First-principles data

* orthorhombic Ta$_{2}$WGe$_{2}$Si$_{4}$ (C222): r2SCAN meta-GGA formation energy from the elements -0.26 eV atom⁻¹
* TaW2Mo5 (I4/mmm): DFT-LDA formation energy from the elements -0.07 eV atom⁻¹
* tetragonal Au$_{4}$In$_{2}$SnBi$_{3}$Sb$_{2}$ (I$\bar{4}$2m): r2SCAN meta-GGA formation energy from the elements -0.01 eV atom⁻¹
* orthorhombic PtAlO$_{4}$ (Cmmm): SevenNet-l3i5 (machine-learned potential) formation energy from the elements -1.44 eV atom⁻¹
* triclinic Mg$_{3}$CdZn$_{2}$Se$_{6}$ (P1): r2SCAN meta-GGA formation energy from the elements -1.13 eV atom⁻¹
* trigonal Mg$_{3}$SSe$_{2}$ (P3m1): r2SCAN meta-GGA formation energy from the elements -1.53 eV atom⁻¹
* tetragonal ZrMoIr$_{6}$ (P4/mmm): HSE06 hybrid DFT (remark: doubtful: it includes the strain energy of another functional's geometry) formation energy from the elements -0.65 eV atom⁻¹
* monoclinic Zr$_{3}$S$_{2}$Se$_{2}$Te$_{2}$ (C2/m): SCAN+rVV10 formation energy from the elements -1.43 eV atom⁻¹
* hexagonal MgCuAl (P$\bar{6}$2m): MS1 formation energy from the elements -0.17 eV atom⁻¹
* rhombohedral NaLi$_{2}$O$_{3}$ (R32): HSE06 hybrid DFT formation energy from the elements -1.20 eV atom⁻¹
* tetragonal LaRhSiN (P4/nmm): r2SCAN-L formation energy from the elements -1.33 eV atom⁻¹
* rhombohedral BaZrO$_{3}$ (barium zirconate) (R$\bar{3}$c): DFT-LDA (remark: doubtful: it includes the strain energy of another functional's geometry) formation energy from the elements -3.67 eV atom⁻¹; vs measured: BaZrO3 (cubic perovskite, Pm-3m): formation enthalpy -1779 kJ/mol (powder, 298.15 K, bomb calorimetry)
* L12 Cu$_{3}$Al: PET-OMat-S (machine-learned potential) formation energy from the elements -0.18 eV atom⁻¹; vs measured: Cu3Al (phase not stated): formation enthalpy -16.8 kcal/mol (298 K)
* orthorhombic ordered Sr$_{2}$Zn$_{0.5}$Cd$_{0.5}$ (Cmmm): r2SCAN+SOC formation energy from the elements -0.18 eV atom⁻¹
* orthorhombic Ti$_{3}$Ir$_{2}$NiZnAl$_{2}$ (Amm2): MS-B86bl formation energy from the elements -0.73 eV atom⁻¹
* hexagonal Y$_{3}$RuAl$_{3}$Sn$_{2}$ (P$\bar{6}$2m): HSE06 hybrid DFT (remark: doubtful: it includes the strain energy of another functional's geometry) formation energy from the elements -0.81 eV atom⁻¹
* rhombohedral CaLaS$_{2}$ (R$\bar{3}$m): rev-vdW-DF2 formation energy from the elements -2.31 eV atom⁻¹
* monoclinic BAl$_{3}$P$_{3}$As (Pm): GGA-PBEsol formation energy from the elements -0.31 eV atom⁻¹
* hexagonal ScNb$_{3}$Zr$_{2}$ (P$\bar{6}$2m): r2SCAN meta-GGA formation energy from the elements 0.23 eV atom⁻¹
* orthorhombic Zr$_{4}$CN$_{3}$ (Pmmm): r2SCAN meta-GGA formation energy from the elements -1.76 eV atom⁻¹
* monoclinic Mg$_{2}$CdZnSe$_{4}$ (Cm): HSE06 hybrid DFT formation energy from the elements -1.11 eV atom⁻¹
* monoclinic YLu$_{3}$O$_{8}$ (Cm): r2SCAN+D3(BJ)-ATM (remark: doubtful: it includes the strain energy of another functional's geometry) formation energy from the elements -3.25 eV atom⁻¹
* tetragonal Sr$_{2}$K$_{2}$NiO$_{2}$S$_{2}$ (I4/mmm): r2SCAN meta-GGA formation energy from the elements -1.67 eV atom⁻¹
* Na3LaO3 (Pm-3m): DFT-LDA formation energy from the elements -2.24 eV atom⁻¹
* orthorhombic Ag$_{2}$CdPbS$_{2}$Se$_{2}$ (Fmm2): GGA-PBEsol formation energy from the elements -0.21 eV atom⁻¹
* hexagonal VIr$_{3}$ (P6$_{3}$/mmc): r2SCAN+SOC formation energy from the elements -0.55 eV atom⁻¹
* rhombohedral ordered AlP$_{0.6}$Sb$_{0.4}$ (R3m): r2SCAN+D4 formation energy from the elements -0.45 eV atom⁻¹
* tetragonal Y$_{4}$ZrCu (P4/mmm): DFT-LDA formation energy from the elements -0.03 eV atom⁻¹
* triclinic Mn$_{3}$V$_{2}$O$_{8}$ (manganese orthovanadate) (P$\bar{1}$): MS0 (remark: doubtful: it includes the strain energy of another functional's geometry) formation energy from the elements -2.23 eV atom⁻¹
* trigonal In$_{6}$NP$_{2}$As$_{3}$ (P3m1): GGA-PBEsol formation energy from the elements -0.05 eV atom⁻¹
* Li6PO5I (F-43m): r2SCAN+D4 formation energy from the elements -2.30 eV atom⁻¹
* hexagonal Zn$_{3}$Al (P6$_{3}$/mmc): DFT-LDA (remark: doubtful: it includes the strain energy of another functional's geometry) formation energy from the elements 0.06 eV atom⁻¹